LAK run on Pb3GeSe4 in P4/mmm finished: E_form = -0.50 eV/atom
MACE-MPA-0 (machine-learned potential) run on La2ScAlO6 in P4/mmm (remark: without LO-TO splitting) finished: highest optical phonon frequency at Γ = 710 1/cm
DFT-PBEsol run on GeSi3O8 in Pmmm, at 15 GPa finished: hole effective mass (harmonic mean over directions) = 1.181 m₀
DFT-PBEsol run on SrZrRu6Si4 in P6/mmm finished: density of states within about 0.4 eV of the Fermi energy = 0.833 states/eV per atom
DFT (LDA) run on SnO (tin(II) oxide), isolated sheet, +0.5% biaxial strain in its plane (remark: without LO-TO splitting) finished: highest optical phonon frequency at Γ = 592 1/cm
DFT-PBE run on MnFe4Co3 in Cmm2, -0.75% biaxial strain in the (001) plane finished: density of states within about 0.2 eV of the Fermi energy = 1.024 states/eV per atom, degree of spin polarisation around EF = -11.65 %, largest local spin magnetic moment μ_spin = 2.568 μB, strain-induced change in total energy = 1.537 meV/atom, mean biaxial stress (tension positive) = -2.802 GPa
DFT-PBE run on FeMn2CSn in P4/mmm, -1.5% uniaxial strain along [100] finished: unit cell dimension c = 3.912 Å, calculated density = 8.500 g cm⁻³, average distance from each atom to its closest neighbor = 2.087 Å, shortest Sn–neighbor distance in the first coordination shell = 2.721 Å, d_max from Sn to its first coordination shell = 2.754 Å, strain averaged over the two transverse directions = 0.230 %
DFT (LDA) run on ZrCrN2 in P4/mmm, +2.25% biaxial strain in the (001) plane finished: density of states within about 0.2 eV of the Fermi energy = 0.368 states/eV per atom, mean Fermi speed = 5.554 10⁵ m/s, degree of spin polarisation around EF = 28.80 %, largest local spin magnetic moment μ_spin = 2.938 μB, strain-induced change in total energy = 19.25 meV/atom, mean biaxial stress (tension positive) = 12.37 GPa
DFT-PBEsol run on HfZr3S8 in P-43m (remark: without LO-TO splitting) finished: highest optical phonon frequency at Γ = 381 1/cm
DFT-PBE run on Hg4SeTe3 in R-3m, on the lattice of Pb4SeTe3 finished: average distance from each atom to its closest neighbor = 3.182 Å, average Hg-site bond length (6 nearest neighbors) = 3.241 Å
GW (G0W0@PBEsol) run on SnOS in P-4m2, on the lattice of ZrOS finished: computed direct band gap = 1.231 eV
PBE+D3(BJ) run on VSn2S3Se3 in P3m1, -2.4% uniaxial strain along [1-100] finished: magnetic moment per atom = 0.12 μ_B/atom
AM05 run on wurtzite InAs in P63mc (remark: without LO-TO splitting) finished: highest optical phonon frequency at Γ = 215 1/cm; vs measured: InAs (P63mc): highest zone-centre phonon = 217.2 cm⁻¹ (nanostructure, 78 K, Raman scattering)
DFT-PBEsol run on Al2PAs in R3m finished: E − E(Cm ordering) = 3.743 meV/atom
HSE06@PBE run on Mo3SSe3Te2, isolated sheet finished: computed band-gap energy = 1.94 eV
DFT (LDA) run on Bi3SbS6 in R3m finished: E_form = -0.37 eV/atom
PET-OMAD-S (machine-learned potential) run on Ba2Hf2SiCl5 in Immm finished: compression modulus = 39 GPa
DFT-PBE run on Si2GeO6 in C2, +1.5% uniaxial strain along [100], other dimensions held (remark: doubtful) finished: shortest Ge–neighbor distance in the first coordination shell = 1.753 Å, d_max from Ge to its first coordination shell = 1.755 Å
DFT-PBEsol run on Sn3SeTe2 in P-3m1, +2.4% biaxial strain in the (0001) plane, other dimensions held finished: average distance from each atom to its closest neighbor = 3.114 Å, shortest Te–neighbor distance in the first coordination shell = 3.182 Å, d_max from Te to its first coordination shell = 3.183 Å
DFT-PBE run on Ag2O (disilver oxide) in Fm-3m finished: calculated density = 7.941 g cm⁻³, average distance from each atom to its closest neighbor = 2.506 Å, a = 5.787 Å, average O-site bond length (8 nearest neighbors) = 2.506 Å; vs measured: Ag2O (Pn-3m): density = 7143 kg/m³ (290 K)
DFT (LDA) run on TiCrAlC in P3m1, P3m1 order with 33% unlike pairs (remark: doubtful: it includes the strain energy of another functional's geometry) finished: E − E(P63mc ordering) = 11.15 meV/atom
PET-OMat-S+D3(BJ) (machine-learned potential) run on CdMnS2 in Cm, +1.6% uniaxial strain along [100] finished: volume = 23.2 A^3/atom
DFT-PBE run on SnZrGe2 in P-4m2 finished: volume = 30.0 A^3/atom
DFT (LDA) run on TaGa3 in I4/mmm finished: minimum optical phonon frequency ω_min at the Γ point (imaginary modes negative) = 87.87 1/cm